Calculated properties

## MgZnSeS (Pna21)
hybrid DFT (HSE06) results
computed E<sub>g</sub>^dir: 3.52 eV
computed band gap with SOC: 3.45 eV

## cubic ordered Ba<sub>0.5</sub>Sr<sub>0.5</sub>Hf<sub>0.5</sub>Zr<sub>0.5</sub>O<sub>3</sub> (F-43m)
hybrid DFT (HSE06) results
computed E<sub>g</sub>^dir: 5.01 eV
ρ<sub>calc</sub>: 6.82 g/cm³
formation energy with respect to competing phases: 25 meV per atom

## tetragonal AgCd<sub>2</sub>AlO<sub>4</sub> (I-42m)
hybrid DFT (HSE06) results
computed E<sub>g</sub>^dir: 1.78 eV
computed band gap with SOC: 1.33 eV

## huttonite (ThSiO<sub>4</sub>)
hybrid DFT (HSE06) results
computed E<sub>g</sub>^dir: 7.08 eV

## rhombohedral Ca<sub>2</sub>Pt<sub>3</sub>O<sub>8</sub> (R-3m)
hybrid DFT (HSE06) results
computed E<sub>g</sub>^dir: 3.15 eV
ρ<sub>calc</sub>: 7.74 g/cm³
formation energy with respect to competing phases: -52 meV per atom

## Li3GaGeO5 (Pna21)
hybrid DFT (HSE06) results
computed E<sub>g</sub>^dir: 5.29 eV

## monoclinic ScVO<sub>4</sub> (P2/c)
hybrid DFT (HSE06) results
computed E<sub>g</sub>^dir: 3.66 eV
ρ<sub>calc</sub>: 4.34 g/cm³
formation energy with respect to competing phases: 85 meV per atom
measured: ScVO4 (I41/amd): optical gap 3.49 eV (77 K, lowest band of the luminescence excitation spectrum), density 3600 kg/m³

## MgRb2SiTe4 (I-42m, #121)
hybrid DFT (HSE06) results
computed E<sub>g</sub>^dir: 2.18 eV
computed band gap with SOC: 1.87 eV

## NdAlGe2O7 (P21/c)
hybrid DFT (HSE06) results
remark: 4f levels left out
computed E<sub>g</sub>^dir: 5.69 eV

## Ag2HgGeSeS3 (Cm)
hybrid DFT (HSE06) results
computed E<sub>g</sub>^dir: 1.04 eV
computed band gap with SOC: 1.04 eV

## NaCuTiS3 (Pnma)
hybrid DFT (HSE06) results
computed E<sub>g</sub>^dir: 0.96 eV

## monoclinic ordered MgGeAs<sub>0.5</sub>P<sub>1.5</sub> (C2)
hybrid DFT (HSE06) results
computed E<sub>g</sub>^dir: 2.03 eV
ρ<sub>calc</sub>: 3.31 g/cm³
formation energy with respect to competing phases: 9 meV per atom

## tetragonal Si<sub>3</sub>As<sub>4</sub> (I-42m)
hybrid DFT (HSE06) results
computed E<sub>g</sub>^dir: 1.13 eV
computed band gap with SOC: 0.54 eV

## rhombohedral NaYSe<sub>2</sub> (R-3m)
DFT (r2SCAN) results
computed E<sub>g</sub>^dir: 3.23 eV

## LiGaPo2 (I-42d)
hybrid DFT (HSE06) results
computed E<sub>g</sub>^dir: 1.39 eV
computed band gap with SOC: 0.51 eV

## cubic MgSc<sub>2</sub>O<sub>4</sub> (Fd-3m)
PBE0 results
computed E<sub>g</sub>^dir: 6.50 eV
ρ<sub>calc</sub>: 3.54 g/cm³
formation energy with respect to competing phases: 39 meV per atom